Computed values

[HSE] LaAlTa2O8 (lanthanum aluminum tantalum oxide) (C2): calculated energy gap = 4.97 eV
[r²SCAN] Ru-Cu compound RuCu (R-3m): electronic DOS in a window of about ±0.2 eV centered on the Fermi energy = 1.069 states/eV per atom, avg. Fermi velocity vF = 4.155 10⁵ m/s
[PET-OMat-S (machine-learned potential)] ordered Sn0.5Si1.5Ge3Pb (P31m), biaxial ε∥ = -2.4%, (0001) plane (remark: without LO-TO splitting): highest Γ-point phonon frequency = 352 cm^-1
[GGA-PBEsol] beta-Ga2O3 (C2/m), +4.5% biaxial strain in the (001) plane: calculated direct band gap = 1.509 eV; vs experimental value: unstrained Ga2O3 (β, C2/m): smallest direct gap = 4.9 eV (ARPES)
[rev-vdW-DF2] ordered Ta0.25Nb0.75P (C2), ε_[100] = -1%, uniaxial: calculated energy gap = 0.00 eV
[GGA-PBEsol] ordered In0.25Ga0.75P0.25As0.75 (Pm), ε_[010] = -2.25%, uniaxial: volume = 23.1 Å³ per atom
[GGA-PBE] MoReS2Se2 (P3m1) (remark: doubtful: it includes the strain energy of another functional's geometry): heat of formation = -0.45 eV per atom
[GGA-PBE] ordered Sn0.2Si0.8C (R3m) (remark: doubtful: it includes the strain energy of another functional's geometry): heat of formation = 0.11 eV per atom
[PET-OMat-S (machine-learned potential)] C2CrMoTe2 (P2/m): G_VRH = 57.73 GPa, VRH Young's modulus = 150.3 GPa, Poisson's ratio (Hill) = 0.302, polycrystalline longitudinal elastic wave velocity vl = 5.358 km s⁻¹, transverse elastic wave velocity in the polycrystal = 2.855 km s⁻¹, θD^el = 371.6 K
[r²SCAN] Sr-Zn compound SrZn2 (P6/mmm), external pressure of 3 GPa (remark: doubtful): electronic DOS in a window of about ±0.2 eV centered on the Fermi energy = 0.676 states/eV per atom
[MACE-MPA-0 (machine-learned potential)] SrSnO2 (strontium tin oxide) (R3m): frequency of the lowest Γ-point optical mode (negative values denote imaginary frequencies) = 101.1 cm^-1
[GGA-PBEsol] ordered Sn0.5Si0.5O2 (P-3m1), at the lattice parameters of GeSiO4: average nearest-neighbour interatomic distance = 1.649 Å, average Sn-site bond length (4 nearest neighbors) = 1.785 Å
[r²SCANh] SSeSn (P3m1), biaxial ε∥ = -1.6%, (0001) plane: calculated direct band gap = 1.529 eV
[GGA-PBEsol] B1 sodium hydride: volume = 13.8 Å³ per atom; vs experimental value: volume = 14.53 Å³/atom (diffraction)
[DFT-LDA] Sc2ZnSiO6 (P21/c), +1.5% shear strain between [100] and [010]: electron effective mass m* = 2.08 m_0
[PET-OMAD-S (machine-learned potential)] ordered Sc2CTe0.5Se0.5 (R3m) (remark: without LO-TO splitting): highest Γ-point phonon frequency = 672 cm^-1
[GGA-PBEsol] AlBiO6ScTi (R3): magnetization M = 0.07 Bohr magnetons per atom
[GGA-PBEsol] Ta-Mo compound TaMo4 (R-3m): density = 11.58 g cm⁻³, average nearest-neighbour interatomic distance = 2.670 Å, cell length a = 3.004 Å, cell parameter along the c axis = 31.09 Å, average Ta-site bond length (12 nearest neighbors) = 2.884 Å
[MACE-MPA-0 (machine-learned potential)] C3GePb3Sn (Pm), biaxial ε∥ = +2%, (100) plane: volume = 21.7 Å³ per atom
[GGA-PBEsol] Y2Sc5N7 (yttrium scandium nitride) (Immm), +4.5% [010]/[001] shear strain: calculated energy gap = 0.00 eV
[GGA-PBE] Pb2MoWO8 (I-4), -1% uniaxial strain along [110]: volume = 15.7 Å³ per atom
[GGA-PBE] Ba2ZrTiO6 (I4mm), on the lattice of Pb2ZrTiO6: static dielectric constant = 43.9
[GGA-PBEsol] IrCS4 (P21/c), +1.5% uniaxial strain along [100]: cell length a = 7.041 Å, b = 5.663 Å, cell parameter along the c axis = 5.696 Å, density = 5.179 g cm⁻³, average nearest-neighbour interatomic distance = 1.895 Å, minimum first-shell coordination distance d_min of C = 1.575 Å
[GGA-PBE] CuZnO2 (copper zinc oxide) (P4/mmm): density = 6.751 g cm⁻³, average nearest-neighbour interatomic distance = 2.146 Å, cell length a = 3.035 Å, cell parameter along the c axis = 4.296 Å, average Cu-site bond length (6 nearest neighbors) = 2.147 Å
[PBE+D3(BJ)] KNbCl6 (F-43m), +2.4% biaxial strain in the (001) plane: density = 2.397 g cm⁻³, average nearest-neighbour interatomic distance = 2.502 Å, minimum first-shell coordination distance d_min of K = 3.453 Å, d_max from K to its first coordination shell = 3.553 Å
[DFT-LDA] Fe-Co-Pt compound Fe5Co6Pt (Pmmm): d_max from Fe to its first coordination shell = 2.898 Å
[GGA-PBEsol] Ru-Co-Ag-Al compound RuCoAgAl (F-43m): electronic DOS in a window of about ±0.2 eV centered on the Fermi energy = 1.061 states/eV per atom, avg. Fermi velocity vF = 2.539 10⁵ m/s, degree of spin polarisation around EF = -54.96 %, maximum local spin moment = 1.286 μ_B
[GGA-PBEsol] VGe3 (vanadium germanide) (Pm-3n), ε_[111] = -0.75%, uniaxial: electronic DOS in a window of about ±0.2 eV centered on the Fermi energy = 0.551 states/eV per atom, maximum local spin moment = 1.305 μ_B, strain energy per atom = -0.080 meV per atom, σ (uniaxial, tension positive) = 0.087 GPa
[GGA-PBEsol] ordered Sn0.5Ge0.25Si0.25O2 (Cmmm), biaxial ε∥ = -1%, (010) plane: static dielectric constant = 13.1
[GGA-PBE] AsCaMn2P (P3m1): volume = 19.8 Å³ per atom
[GGA-PBEsol] BiGe2Nb2Sb (P4mm), biaxial ε∥ = +0.8%, (100) plane: calculated energy gap = 0.00 eV
[DFT-LDA] InGa2Sb3 (indium gallium antimonide) (I-4m2): heat of formation = -0.12 eV per atom